Ba2CuPtGe6 in Amm2; HSE06; energy of formation: -0.52 eV/atom
Rb₃WO₃F₃ in R3, no. 146; LDA (remark: doubtful: it includes the strain energy of another functional's geometry); energy of formation: -2.78 eV/atom
In₄NSb₃ in R3m, no. 160; r2SCAN; density of states within about 0.2 eV of the Fermi level: 0.154 states/eV per atom
Sc₃AgAl₂ in P4/mmm, no. 123; SevenNet-l3i5 (machine-learned potential); lowest optical phonon at the zone centre (negative if imaginary): 84.81 cm⁻¹
AgScGeS4 in I-4; PBEsol; volume: 24.1 Å³/atom
α-cristobalite germanium dioxide; HSE06; theoretical band gap: 5.35 eV; vs observed: GeO2 (rutile, P42/mnm): band gap 4.68 eV (10 K, optical absorption)
In₄AlP₄Sb in Imm2, no. 44; PBEsol; transverse speed of sound in a polycrystal: 2.530 km/s; elastic Debye temperature: 284.3 K
Mg₂ZnN₂ in I4/mmm, no. 139, under biaxial strain of -2.4% in the (100) plane; SevenNet-l3i5+D3(BJ) (machine-learned potential); volume: 11.4 Å³/atom